compound; symmetry; theory; volume [Å^3/atom]; observed
LiNb3O8; Cm; DFT-PBEsol; 13; LiNb3O8 (P21/c): volume = 11.40 Å³/atom (diffraction)
CaMgSe2; R3m; DFT-PBEsol; 23; -